[r²SCAN] GaIn₃P₄ (R-3m, rhombohedral): density = 5.659 g/cm³, mean distance to the nearest neighbour = 2.682 Å, lattice constant a = 3.823 Å, lattice constant c = 37.43 Å, mean distance from the P site to its 6 nearest neighbours = 2.704 Å
[GGA-PBEsol] NbCsRb₂O₄ (I-42m, tetragonal): density = 3.907 g/cm³, mean distance to the nearest neighbour = 2.222 Å, lattice constant a = 6.155 Å, lattice constant c = 10.34 Å, mean distance from the Cs site to its 4 nearest neighbours = 3.012 Å
[r²SCAN] rubidium bisulfide (RbHS) (I4/m, tetragonal): density = 2.867 g/cm³, mean distance to the nearest neighbour = 1.931 Å, lattice constant a = 7.922 Å, lattice constant c = 8.752 Å, mean distance from the Rb site to its 4 nearest neighbours = 3.080 Å
[GGA-PBEsol] HfTi2Mg (P4/mmm): density = 6.682 g/cm³, mean distance to the nearest neighbour = 2.966 Å, lattice constant a = 4.217 Å, lattice constant c = 4.173 Å, mean distance from the Mg site to its 12 nearest neighbours = 2.971 Å
[r²SCAN] YAl3Si2O10 (Pnn2): density = 3.323 g/cm³, mean distance to the nearest neighbour = 1.721 Å, lattice constant a = 8.020 Å, lattice constant b = 8.079 Å, lattice constant c = 5.954 Å, mean distance from the Y site to its 6 nearest neighbours = 2.185 Å
[HSE] cristobalite-type AlPO4 (I-4): density = 2.112 g/cm³, mean distance to the nearest neighbour = 1.555 Å, lattice constant a = 5.088 Å, lattice constant c = 7.407 Å, shortest distance from Al to another atom = 1.734 Å; vs observed: AlPO4 (phase not stated): density 2566 kg/m³ (298 K)
[HSE06+D3] Si2SeS3 (P-3m1): density = 3.339 g/cm³, mean distance to the nearest neighbour = 2.315 Å, lattice constant a = 6.611 Å, lattice constant c = 6.080 Å, mean distance from S to its 3 nearest neighbours = 2.299 Å, mean distance from Se to its 3 nearest neighbours = 2.410 Å
[HSE] Zn2Cd3S2Te3 (Imm2): density = 5.320 g/cm³, mean distance to the nearest neighbour = 2.538 Å, lattice constant a = 4.329 Å, lattice constant b = 21.50 Å, lattice constant c = 6.139 Å, mean distance from Cd to its 4 nearest neighbours = 2.700 Å
[r²SCAN] Cu4Zn2Sn2SeS7 (Pm): density = 4.754 g/cm³, mean distance to the nearest neighbour = 2.322 Å, lattice constant a = 6.346 Å, lattice constant b = 7.646 Å, lattice constant c = 6.664 Å, β of the conventional cell = 90.01 °
[r²SCAN] Sr₄TeSe₃ (Pmmm, orthorhombic): density = 4.552 g/cm³, mean distance to the nearest neighbour = 3.154 Å, lattice constant a = 4.506 Å, lattice constant b = 6.401 Å, lattice constant c = 9.041 Å, mean distance from the Te site to its 6 nearest neighbours = 3.252 Å
[GGA-PBEsol] HfBa₄Ge₃O₁₂ (P4/mmm, tetragonal): density = 7.572 g/cm³, mean distance to the nearest neighbour = 2.094 Å, lattice constant a = 5.605 Å, lattice constant c = 7.941 Å, mean distance from the Ba site to its 8 nearest neighbours = 2.780 Å
[HSE] SnZn₄SiO₈ (I-4, tetragonal): density = 5.100 g/cm³, mean distance to the nearest neighbour = 1.833 Å, lattice constant a = 7.174 Å, lattice constant c = 6.785 Å, mean distance from Si to its 4 nearest neighbours = 1.652 Å, mean distance from Sn to its 4 nearest neighbours = 1.930 Å
[r²SCAN] Au₃NaK₂C₆ (C2/m, monoclinic): density = 4.859 g/cm³, mean distance to the nearest neighbour = 1.834 Å, lattice constant a = 11.78 Å, lattice constant b = 5.847 Å, lattice constant c = 7.797 Å, β of the conventional cell = 103.4 °
[r²SCAN] SnHgCu₂SSe₃ (Cm, monoclinic): density = 6.237 g/cm³, mean distance to the nearest neighbour = 2.399 Å, lattice constant a = 8.186 Å, lattice constant b = 8.200 Å, lattice constant c = 6.979 Å, β of the conventional cell = 125.6 °
[GGA-PBEsol] Al₂Hf (P6/mmm, hexagonal): density = 7.455 g/cm³, mean distance to the nearest neighbour = 2.684 Å, lattice constant a = 4.400 Å, lattice constant c = 3.089 Å, mean distance from the Hf site to its 14 nearest neighbours = 2.989 Å; vs observed: Al2Hf (P63/mmc): density 7.532 g/cm³ (X-ray)
[GGA-PBEsol] Ca2AgAuO4 (C2/m): density = 6.901 g/cm³, mean distance to the nearest neighbour = 2.129 Å, lattice constant a = 6.854 Å, lattice constant b = 9.220 Å, lattice constant c = 3.422 Å, β of the conventional cell = 92.37 °
[r²SCAN] Al₃AuSr (I4mm, tetragonal): density = 5.677 g/cm³, mean distance to the nearest neighbour = 2.742 Å, lattice constant a = 4.340 Å, lattice constant c = 11.35 Å, mean distance from the Al site to its first shell of neighbours = 2.674 Å
[r²SCAN] Ti₂SrC₂ (I4/mmm, tetragonal): density = 4.115 g/cm³, mean distance to the nearest neighbour = 2.367 Å, lattice constant a = 3.807 Å, lattice constant c = 11.55 Å, mean distance from the Ti site to its 4 nearest neighbours = 2.130 Å
[r²SCAN] InZr₃ (P6₃/mmc, hexagonal): density = 7.182 g/cm³, mean distance to the nearest neighbour = 3.124 Å, lattice constant a = 6.314 Å, lattice constant c = 5.203 Å, mean distance from the Zr site to its 12 nearest neighbours = 3.169 Å
[r²SCAN] Sc₂TeS (P6₃/mmc, hexagonal): density = 4.925 g/cm³, mean distance to the nearest neighbour = 2.681 Å, lattice constant a = 3.851 Å, lattice constant c = 13.10 Å, mean distance from the Sc site to its 3 nearest neighbours = 2.588 Å
[r²SCAN] Ba6SnGeO2 (Fm-3m): density = 5.451 g/cm³, mean distance to the nearest neighbour = 2.936 Å, lattice constant a = 10.85 Å, mean distance from Sn to its 12 nearest neighbours = 3.835 Å, mean distance from Ge to its 12 nearest neighbours = 3.835 Å
[r²SCAN] ScTa5 (P-62m): density = 13.72 g/cm³, mean distance to the nearest neighbour = 2.933 Å, lattice constant a = 5.193 Å, lattice constant c = 4.923 Å, mean distance from the Ta site to its 12 nearest neighbours = 2.999 Å
[r²SCAN] HgKSb (P6₃/mmc, hexagonal): density = 5.772 g/cm³, mean distance to the nearest neighbour = 3.127 Å, lattice constant a = 4.839 Å, lattice constant c = 10.26 Å, mean distance from the Hg site to its 3 nearest neighbours = 2.794 Å; vs observed: a = 4.78, c = 10.22 Å (powder diffraction)
[r²SCAN] Ge₂Sn₅C (Amm2, orthorhombic): density = 5.710 g/cm³, mean distance to the nearest neighbour = 2.379 Å, lattice constant a = 4.191 Å, lattice constant b = 7.335 Å, lattice constant c = 14.21 Å, mean distance from Sn to its 2 nearest neighbours = 2.645 Å